compound & space group & functional & volume [Å³/atom] & experiment \\
\hline
KLiHfTe$_{3}$ & P2$_{1}$/m, No. 11 & r²SCAN+rVV10 & 31 & - \\
La$_{6}$As$_{3}$TeS$_{2}$ & C2/m, No. 12 & r²SCAN+rVV10 & 29 & - \\
UFe₅Sn & Pnma, No. 62 & DFT-r2SCAN & 15 & - \\
MgPtO$_{2}$ & Cmmm, No. 65 & DFT-r2SCAN & 11 & - \\
Li$_{4}$ScF$_{7}$ & F$\bar{4}$3m, No. 216 & DFT-r2SCAN & 12 & - \\
Fr$_{4}$Ca$_{3}$Br$_{10}$ & I4/mmm, No. 139 & r²SCAN+rVV10 & 38 & - \\
Li₅MnH₈ & Cmmm, No. 65 & DFT-r2SCAN & 9 & - \\
GeAs & R3m, No. 160 & r²SCAN+rVV10 & 24 & - \\
Rb3U2O5F2 & Cmcm & r²SCAN+U & 19 & - \\
EuSc(BO₃)₂ & R3̄, No. 148 & DFT-r2SCAN & 11 & - \\
K$_{2}$MoO$_{2}$S$_{2}$ & C2/c, No. 15 & r²SCAN+rVV10 & 22 & - \\
Rb$_{3}$Cd$_{2}$MnCl$_{9}$ & P$\bar{3}$m1, No. 164 & r²SCAN+U+rVV10 & 27 & - \\
Ca$_{2}$AuZn$_{7}$ & P$\bar{4}$m2, No. 115 & DFT-r2SCAN & 19 & - \\
CoCl3F4 & P-1 & r²SCAN+U+rVV10 & 18 & - \\
Ni$_{2}$TiSi & P6$_{3}$/mmc, No. 194 & DFT-r2SCAN & 12 & - \\
Ba$_{6}$AuO$_{2}$ & C2/c, No. 15 & r²SCAN+rVV10 & 44 & - \\
Ir(SH)S & P21/m & r²SCAN+rVV10 & 16 & - \\
Fr$_{2}$YbI$_{4}$ & I4/mmm, No. 139 & r²SCAN+rVV10 & 51 & - \\
RbGa$_{3}$(SeO$_{3}$)$_{2}$F$_{6}$ & P6$_{3}$mc, No. 186 & DFT-r2SCAN & 15 & volume = 14.49 Å³/atom (293 K, diffraction) \\
Y$_{2}$CuGe$_{4}$O$_{12}$ & P$\bar{1}$, No. 2 & DFT-r2SCAN & 13 & - \\
CaLaAuGe & F$\bar{4}$3m, No. 216 & DFT-r2SCAN & 25 & - \\
BaLaMgRuO$_{6}$ & I$\bar{4}$, No. 82 & DFT-r2SCAN & 13 & - \\
Ga(PHS$_{3}$)(SH) & P1, No. 1 & r²SCAN+rVV10 & 20 & - \\
Nb$_{2}$MoO$_{8}$ & P1, No. 1 & DFT-r2SCAN & 14 & - \\